{"compound": "GeHf₄Si₃", "space_group": "P2/m", "system": "at 10 gigapascals", "method": "PBE", "atomic volume [Å³ per atom]": 16.8}
{"compound": "Cu₃Ir", "space_group": "Cmmm", "system": "at 8 gigapascals", "method": "LDA", "atomic volume [Å³ per atom]": 11.7}
{"compound": "NiRb₂Te₂", "space_group": "Immm", "system": "+1% axial strain in the [010] direction", "method": "r²SCAN+rVV10", "atomic volume [Å³ per atom]": 33.2}
{"compound": "rock-salt lead selenide", "space_group": "Fm3̄m", "method": "LDA", "atomic volume [Å³ per atom]": 27.0, "measured": "volume = 28.67 Å³/atom (298 K, diffraction)"}